YAP (yttrium orthoaluminate)
functional: MS2
formation energy from the elements: -3.46 eV per atom
experimental value: formation enthalpy -1813.4 kJ/mol, or -3.7589 eV/atom (perovskite, 298 K)

KSb (space group #14)
functional: GGA-PBE
formation energy from the elements: -0.44 eV per atom
experimental value: formation enthalpy -83 kJ/mol (298 K, thermochemical tables)

Ba$_3$Gd$_2$P$_4$S$_{16}$ (space group #60)
functional: vdW-DF2
formation energy from the elements: -1.28 eV per atom

ZnTe (zinc telluride) (space group #216)
functional: r²SCAN+rVV10, corrected for spin-orbit coupling
formation energy from the elements: -0.53 eV per atom
experimental value: formation enthalpy -119.2 kJ/mol (experimental value from handbooks)

rock salt zirconium monocarbide (space group #225)
functional: MACE-MPA-0 (a learned potential that was trained on PBE), at its own relaxed structure and not DFT's
formation energy from the elements: -0.81 eV per atom
experimental value: formation enthalpy -196.65 kJ/mol (298 K)

inverse Heusler CoFe$_2$Ga
functional: PET-OMat (a learned potential that was trained on PBE), at its own relaxed structure and not DFT's
formation energy from the elements: -0.14 eV per atom

neighborite (sodium magnesium fluoride)
functional: vdW-DF3-opt2
formation energy from the elements: -3.40 eV per atom
experimental value: formation enthalpy -1716 kJ/mol (298 K)

CaAl$_4$O$_7$ (CA2) (space group #15)
functional: SCAN
formation energy from the elements: -3.36 eV per atom
experimental value: formation enthalpy -4004 kJ/mol (298 K)

CuV2S4 (space group Fd-3m)
functional: revPBE
formation energy from the elements: -0.71 eV per atom

iron pyrite (FeS$_2$)
functional: GGA-PBEsol
formation energy from the elements: -0.70 eV per atom
experimental value: formation enthalpy -177.5 kJ/mol, or -0.6132 eV/atom (298 K)

cotunnite-type SnCl2 (space group Pnma), on the r2SCAN+rVV10 structure
functional: RPA
remark: from white Sn
formation energy from the elements: -1.13 eV per atom
experimental value: formation enthalpy -325.1 kJ/mol (298 K)

post-perovskite calcium iridate
functional: r²SCAN, corrected for spin-orbit coupling
formation energy from the elements: -1.92 eV per atom